Within PET-OMat-S (machine-learned potential), Fe8GaGe2 [Immm] (remark: doubtful: it relaxed to a cell whose proportions differ from the given one's by over 8%) is found to have a shear modulus (Hill average) of 42.23 GPa, a Young's modulus (Hill average) of 113.3 GPa, a Poisson's ratio (Hill average) of 0.341, a longitudinal speed of sound in a polycrystal of 4.726 km/s, a transverse speed of sound in a polycrystal of 2.320 km/s and an elastic Debye temperature of 332.2 K.

C3Si7 [Cm] was studied in DFT-PBEsol, where its density of states within about 0.2 eV of the Fermi level equals 0.157 states/eV per atom.

Within TM, InGa3PSb3 [Pmm2] (remark: doubtful: it includes the strain energy of another functional's geometry) is found to have a formation energy of -0.1 eV per atom.

CCl3F3Ge [C2/m] was studied in HSE06+D3, where its lattice constant a equals 12.13 Å, its lattice constant b equals 9.454 Å, its lattice constant c equals 6.398 Å, its density equals 2.247 g/cm³, its mean distance to the nearest neighbour equals 1.712 Å and its β of the conventional cell equals 91.99 °.

CsAgO [I4/mmm] was studied in DFT-PBEsol, where its bulk modulus equals 25 GPa.

Within DFT (r2SCAN), KCO2H [Cmcm] (-1% biaxial strain in the (100) plane) is found to have an onset of strong absorption (10 per μm) of 6.032 eV, a reflectance at 589 nm of 4.852 %, a refractive index at 589 nm of 1.565, an extinction coefficient at 589 nm of 0.000, a refractive index at 193 nm of 2.015 and an extinction coefficient at 193 nm of 0.688.

Within optPBE-vdW, PrVOSe2 [C2/m] (-1.5% biaxial strain in the (001) plane) is found to have a density of states within about 0.2 eV of the Fermi level of 1.422 states/eV per atom, a spin polarisation near the Fermi level of 97.36 % and a largest spin moment on one atom of 1.924 μB.

Within DFT-PBEsol, Pt2PdMn3 [P3m1] (remark: not the ground state) is found to have a density of states within about 0.2 eV of the Fermi level of 1.212 states/eV per atom, a spin polarisation near the Fermi level of 31.44 %, a shear modulus (Hill average) of 75.66 GPa, a Young's modulus (Hill average) of 196.7 GPa, an elastic constant C11 of 282.3 GPa and an elastic constant C12 of 111.7 GPa.

Within DFT-PBEsol, RbKCdTe [F-43m] is found to have a calculated band gap of 1.4 eV.

Within r²SCAN+D3(BJ), Ta2SnS6 [P-1] is found to have a volume of 22 Å³ per atom.

NbV5 [P-3m1] (-2% uniaxial strain along [0001]) was studied in MACE-MPA-0 (machine-learned potential), where its energy relative to the unstrained cell equals 0.908 meV/atom and its uniaxial stress, positive in tension equals -0.896 GPa.

rhombohedral perovskite BiAlO3 (+2.4% uniaxial strain along [11-20], other dimensions held) was studied in PET-MAD-S 1.6 (machine-learned potential), where its energy relative to the unstrained cell equals 5.724 meV/atom and its uniaxial stress, positive in tension equals 6.796 GPa.

A sheet of WS2 (+0.5% biaxial strain in its plane) was studied in PET-OMat-S (machine-learned potential), where its lowest optical phonon at the zone centre (negative if imaginary) equals 286.9 cm⁻¹.

Ti5Pd2 [I4/mmm] was studied in DFT-PBEsol, where its volume equals 16 Å³ per atom.

Within mTASK, C6H4N2O [P21/c] (at 1 GPa) (remark: doubtful) is found to have a mean electron effective mass of 7.42 electron masses.

beta-W-type Nb3In (+1% biaxial strain in the (001) plane) was studied in SCAN, where its density of states within about 0.2 eV of the Fermi level equals 1.448 states/eV per atom.

Within hybrid DFT (HSE06), CdCN2 [R-3m] is found to have a volume of 13 Å³ per atom. Experimentally, it has a volume of 13.10 Å³/atom (diffraction).

Within DFT (r2SCAN), SrNiSO6 [P312] is found to have a mean electron effective mass of 2.90 electron masses.

Al4SiO8 [C2/m] was studied in rigid-ion Morse (force field), where its volume equals 9 Å³ per atom.

Within HSE06+D3, IrSF [P3m1] is found to have an elastic constant C33 of 32.11 GPa, an elastic constant C44 of 13.16 GPa and a Poisson's ratio (Hill average) of 0.240.

Within hybrid DFT (HSE06), TaNbSi2P2 [Pm] is found to have a calculated band gap of 0.0 eV.

Within SCAN+rVV10, Na2Cu2CaBi2 [R-3m] is found to have a volume of 24 Å³ per atom.

Within DFT-PBEsol, Ag4Co3IrTe8 [R-3m] is found to have a formation energy of 0.0 eV per atom.

Within SevenNet-l3i5 (machine-learned potential), AcAuTeO6 [P312] (remark: without LO-TO splitting) is found to have a highest zone-center phonon frequency of 624 cm⁻¹.